Computed values

Formula; Space group; System; Theory; Result; measured
TlYSe2; R-3m; (0001) surface; r2SCAN+rVV10; ionization potential 4.22 eV; -
Ba2Ni2Cu; P-3m1, no. 164; spin-orbit: if heavy; linear response in r2SCAN; electron-phonon mass enhancement parameter λ at the r2SCAN level, after any spin-orbit coupling correction 0.21; -
AgScTe2; R3m, no. 160; temperature: 300; Boltzmann equation in r2SCAN; "Tr(κ_L)/3 at 300 K from DFT (r2SCAN) and the Boltzmann transport equation 1.39 W/(m K); κ_lat along the lowest-conductivity axis (T = 300 K, BTE, r²SCAN) 1.00 W/(m K); max/min LTC anisotropy at 300 K (DFT-r2SCAN + BTE) 1.59; average frequency-normalised phonon linewidth at 300 K (Boltzmann transport, r2SCAN) 6.55 %; fraction of the phonon thermal conductivity carried by interband tunneling at 300 K (r2SCAN BTE) 7.19 %"; -
CuAuSiTe3; Cc, no. 9; -; r2SCAN; volume 27.7 Å3/atom; -
β-B2O3; Cmc21, no. 36; temperature: 300; Boltzmann equation in the hybrid HSE06; "HSE06-BTE ⟨κ_l⟩ at 300 K 120.50 W/(m K); HSE06 lattice thermal conductivity along the least conductive direction at 300 K 108.6 W/(m K); anisotropy factor κ_lat(max)/κ_lat(min) at T = 300 K from the BTE with the HSE06 hybrid functional 1.17; average fractional linewidth Γ/ω at T = 300 K from the HSE06 phonon BTE 0.32 %; proportion of lattice thermal conductivity due to interband phonon tunnelling at 300 K (Boltzmann transport, HSE06) 0.29 %"; B2O3 (amorphous): thermal conductivity = 0.58 W/(m K) (300 K)
MoO2; P63/mmc; temperature: 300; r2SCAN+rVV10; "highest principal lattice thermal conductivity (LTC) at 300 K from an r2SCAN phonon BTE calculation 215.23 W/(m K); directionally averaged lattice thermal conductivity κ_l at 300 K for a monoisotopic composition (Peierls–Boltzmann equation, r2SCAN) 171.94 W/(m K); four-phonon scattering fraction for heat-carrying modes at 300 K from the Boltzmann transport equation with r2SCAN 1.8 %; mean free path above which phonons carry half of the heat at 300 K (Boltzmann transport, r²SCAN) 176.9 nm; lattice thermal conductivity κ_a at 300 K from r2SCAN BTE calculations 215.23 W/(m K); lattice thermal conductivity along the b axis at 300 K (BTE, r2SCAN) 215.23 W/(m K)"; -
beta-PtO2; -; temperature: 600, bands: hse06, carriers: electrons, doping: 21; strained cells' levels (r2SCAN, without spin-orbit coupling); electron deformation potential 6.8 eV; -
Sm6TaO12; R-3; -; r2SCAN; "calculated density 7.64 g/cm³; formation energy with respect to competing phases 25 meV per atom"; -
Ca2Al3O6; I-43m, no. 217; -; PBEsol, quasi-harmonic to first order; "mean linear thermal expansivity at 300 K calculated with the PBEsol functional 4.2 ppm/K; PBEsol mean coefficient of linear thermal expansion (CLTE) between 300 and 1000 K 5.9 ppm/K; GGA-PBEsol mean Grüneisen coefficient at 300 K 0.33; α_V B_T (300 K, PBEsol) 0.59 MPa/K"; -
anatase (TiO2); -; -; HSE06+D3; volume 11.1 Å3/atom; volume = 12.01 Å³/atom (diffraction)
Sb2S3; Pnma, no. 62; -; HSE06+D3; formation enthalpy -0.30 eV atom⁻¹; formation enthalpy = -36 kcal/mol, or -0.312 eV/atom (298 K)
OsBeGe; Fdd2; -; HSE06; calculated energy band gap 1.59 eV; -
SiS2; Ibam, no. 72; -; evGW0 from r2SCAN; minimum vertical QP gap in eigenvalue-only self-consistent GW with fixed W (evGW0) 6.49 eV; -
CsLiV2Si4O12; C2/m, no. 12; -; r2SCAN+U; "elastic shear modulus 46 GPa; E-modulus 113 GPa"; -
LiZn2InS4; I-42m, no. 121; -; r2SCAN; "calculated density 3.77 g/cm³; formation energy with respect to competing phases 9 meV per atom; atomization energy per atom 3.39 eV atom⁻¹"; -
Cu2HgSiSe2S2; C2, no. 5; -; r2SCAN; "calculated density 5.77 g/cm³; formation energy with respect to competing phases 21 meV per atom; atomization energy per atom 3.41 eV atom⁻¹"; -